Simulation summary

When Sn₄Ge₇Si (space group P3m1, trigonal) (-2% isotropic strain within the (0001) plane) is calculated with GFN1-xTB (tight binding), the mean atomic volume is 26.0 Å3/atom.
When ScAgTe₂ (space group P3m1, trigonal) is calculated with GGA-PBEsol, the mean atomic volume is 28.1 Å3/atom.
When NiAg4Cu2 (space group I4/mmm) is calculated with EAM (force field), the mean atomic volume is 16.4 Å3/atom.
We ran SCAN+rVV10 on Sn₂AsS (space group R3̄m, rhombohedral) and found that its mean atomic volume is 23.7 Å3/atom.
When HfZr₂Co₃Zn₃In₃ (space group Imm2, orthorhombic) is calculated with GGA-PBEsol, the mean atomic volume is 15.8 Å3/atom.
When Y₂HfNiCu₂Al₃ (space group Amm2, orthorhombic) is calculated with r2SCAN meta-GGA, the mean atomic volume is 17.8 Å3/atom.
We ran optPBE-vdW on HfFe₅ (space group F4̄3m, cubic) (under 5 GPa) and found that its mean atomic volume is 12.8 Å3/atom.
When Cd₃In₂GaP₃Se₃ (space group Cm, monoclinic) (-0.8% isotropic strain within the (010) plane) is calculated with PET-OMat-S (machine-learned potential), the mean atomic volume is 26.6 Å3/atom.
When CaMgPtGe₂ (space group I4̄m2, tetragonal) is calculated with HSE06 hybrid DFT, the mean atomic volume is 19.3 Å3/atom.
We ran SOGGA11 on Cs₂TeBr₄I₂ (space group I4/mmm, tetragonal) and found that its mean atomic volume is 56.7 Å3/atom.
We ran GGA-PBEsol on GaAl3N4 (space group R-3m) (+1.5% uniaxial strain along [1-100]) and found that its mean atomic volume is 8.6 Å3/atom.
When MgHg₄Se₂Te₃ (space group I4̄m2, tetragonal) is calculated with GGA-PBEsol, the mean atomic volume is 32.0 Å3/atom.
We ran r2SCAN meta-GGA on Ba₃La₄O₉ (space group R3, rhombohedral) and found that its mean atomic volume is 19.8 Å3/atom.
When Na₂PdO₂ (space group R3̄m, rhombohedral) is calculated with HSE06 hybrid DFT, the mean atomic volume is 16.2 Å3/atom.
We ran GGA-PBEsol on D022 Pd₃In (under uniaxial strain of +2.25% in the [110] direction) and found that its mean atomic volume is 15.7 Å3/atom.
We ran GGA-PBEsol on ordered Sc₀.₇₅Ga₀.₂₅N (space group I4/mmm, tetragonal) (under 10 GPa) and found that its mean atomic volume is 10.3 Å3/atom.
When HfRu₂Ga (space group P4/mmm, tetragonal) is calculated with optB88-vdW, the mean atomic volume is 15.5 Å3/atom.
When AgCu₂InSe₄ (space group I4̄2m, tetragonal) is calculated with PET-MAD-S 1.6 (machine-learned potential), the mean atomic volume is 23.8 Å3/atom.
When HfTaNi6 (space group P-6m2) is calculated with MS1, the mean atomic volume is 12.1 Å3/atom.
When SrPo (space group Fm-3m) is calculated with PET-MAD-S 1.6 (machine-learned potential), the mean atomic volume is 39.6 Å3/atom. When it is measured, the volume is 39.23 Å³/atom (diffraction).
When La₃LuN₂Se₂F₂ (space group Cm, monoclinic) is calculated with PET-MAD-S 1.6 (machine-learned potential), the mean atomic volume is 21.3 Å3/atom.
We ran HISS on Pt₂CuZn (space group P4/mmm, tetragonal) and found that its mean atomic volume is 13.8 Å3/atom.
We ran HSE06 hybrid DFT on 4H-ZnS (space group P63mc) (at 2.5 GPa) (remark: doubtful: the cell may not be fully relaxed) and found that its mean atomic volume is 19.3 Å3/atom. As measured, ZnS (4-layer polytype, P63mc) at ambient pressure has a volume of 19.81 Å³/atom (diffraction).
When SrPt₆B₂ (space group P6/mmm, hexagonal) is calculated with optB86b-vdW, the mean atomic volume is 16.8 Å3/atom.